Computed values

## Mn-Ag-Cu compound Mn3Ag2Cu5 (space group P4/mmm), +0.8% biaxial strain in the (001) plane
DFT-LDA results
calculated band gap: 0.00 eV

## Ti6AlSiC4 (space group P-6m2), +2% biaxial strain in the (0001) plane
PET-OMat-S (machine-learned potential) results
volume: 12.8 Å³ per atom

## ordered Hf0.75Zr0.25Se2 (space group I-42m)
SevenNet-l3i5 (machine-learned potential) results
formation energy: -1.07 eV per atom

## barium calcium tungsten sulfide Ba2CaWS6 (space group I4/m)
r2SCAN meta-GGA results
calculated smallest direct gap: 0.730 eV

## NaF (space group Pm-3m)
DFT-LDA results
volume: 10.4 Å³ per atom
experiment: NaF (Fm-3m): volume = 12.49 Å³/atom (341 K, diffraction)

## lead zirconium titanium oxide Pb2ZrTiO6 (space group P4/mmm), at 2.5 GPa
DFT (PBEsol) results
remark: doubtful
electron effective mass: 0.74 electron masses

## Sn2Si4C5Ge (space group P3m1), +3% biaxial strain in the (0001) plane
optB88-vdW results
density of states within about 0.4 eV of the Fermi level: 0.080 states/eV per atom

## tungsten sulfide WS2 (space group P21/c), -3% uniaxial strain along [001]
PET-OMAD-S (machine-learned potential) results
volume: 16.3 Å³ per atom
experiment: unstrained WS2 (R3m): volume = 17.74 Å³/atom (diffraction)

## Li-Pt-Sn compound LiPt2Sn (space group P63/mmc), +1.5% biaxial strain in the (0001) plane, other dimensions held
DFT (PBE) results
energy relative to the unstrained cell: 6.943 meV/atom
mean in-plane stress, positive in tension: 4.029 GPa

## Sn5SiGe6 (space group P31m), +4.5% shear strain between [1-100] and [11-20]
r2SCAN meta-GGA results
mean distance to the nearest neighbour: 2.538 Å
shortest distance from Ge to its first shell of neighbours: 2.407 Å
longest distance from Ge to its first shell of neighbours: 2.699 Å

## manganese chloride MnCl2 (space group C2/m)
vdW-DF-cx results
calculated band gap: 1.79 eV

## WTeO6 (space group R-3)
GLLB-SC results
calculated smallest direct gap: 3.529 eV